DFT results

r²SCAN+rVV10 predicts that PbO (Pmn21) has a hole mass (harmonic mean over directions) of 1.893 m_e.

optB88-vdW predicts that MnNiSi (Pnma) has a density of states within about 0.4 eV of the Fermi level of 0.528 states/eV per atom, a spin polarisation near the Fermi level of -42.39 % and a largest spin moment on one atom of 2.560 μB.

PET-OMat-S (machine-learned potential) predicts that CoAlGe (P4/nmm) has a volume of 14.3 Å³/atom.

PET-MAD-S 1.6 (machine-learned potential) predicts that YScTa2Ir4Sb4 (Pm, #6) (1 + 1 superlattice) has an elastic Debye temperature of 273.8 K.

MACE-MPA-0 (machine-learned potential) predicts that ordered Ba0.5Sr0.5MgCoGa2 (P4/mmm, #123) (1 + 1 superlattice) has a formation energy of -0.27 eV/atom.

Experiment gives Pt2Al3 (P-3m1) a formation enthalpy of -475 kJ/mol, or -0.9846 eV/atom (quoted from the de Boer and Pretorius compilations). r²SCAN gives Pt2Al3 (P-3m1, #164) a formation energy of -1.09 eV/atom.

MACE-MPA-0 (machine-learned potential) predicts that Na2ZnFeF6 (C2/m, #12) (1 + 1 superlattice) has a bulk modulus of 53 GPa.

r²SCAN predicts that ordered Y3Ru2Zn0.5Cd0.5 (P4/mmm, #123) (1 + 1 superlattice) has a density of 7.282 g/cm³, a mean distance to the nearest neighbour of 2.966 Å, a lattice constant a of 3.432 Å and a lattice constant c of 21.60 Å.

When SrO (rocksalt, Fm-3m) is measured, the bulk modulus is 88 GPa (adiabatic). r²SCAN predicts that strontium oxide (SrO) (P6_3/mmc, #194) has a bulk modulus of 90 GPa.

PET-OMAD-S (machine-learned potential) gives Ba3Ca3S5 (C2/m) (2 + 2 superlattice) a shear modulus (Hill average) of 28.34 GPa, a Young's modulus (Hill average) of 69.89 GPa, a Poisson's ratio (Hill average) of 0.233, a longitudinal speed of sound in a polycrystal of 4.745 km/s, a transverse speed of sound in a polycrystal of 2.800 km/s and an elastic Debye temperature of 300.9 K.

PBEsol gives ordered Hf0.5Ti0.5PdNiAl (Pmn2_1, #31) (2 + 2 superlattice) a density of states within about 0.4 eV of the Fermi level of 0.674 states/eV per atom.

r²SCAN predicts that Li2TaNbO4 (P-6m2) (3 + 3 superlattice) has a formation energy of -2.65 eV/atom.

PET-MAD-S 1.6 (machine-learned potential) predicts that ordered Cd0.5Hg0.5CN2 (R-3m, #166) (2 + 2 superlattice) has a volume of 13.6 Å³/atom.

SevenNet-0 (machine-learned potential) gives antiperovskite Sr3SnO a formation energy of -1.55 eV/atom.

PBEsol predicts that aluminum niobate (AlNbO4) (Fd-3m, #227) has a calculated band gap of 4.44 eV.

PBEsol predicts that HfTiGe (P4/nmm, #129) has a density of states within about 0.4 eV of the Fermi level of 0.764 states/eV per atom.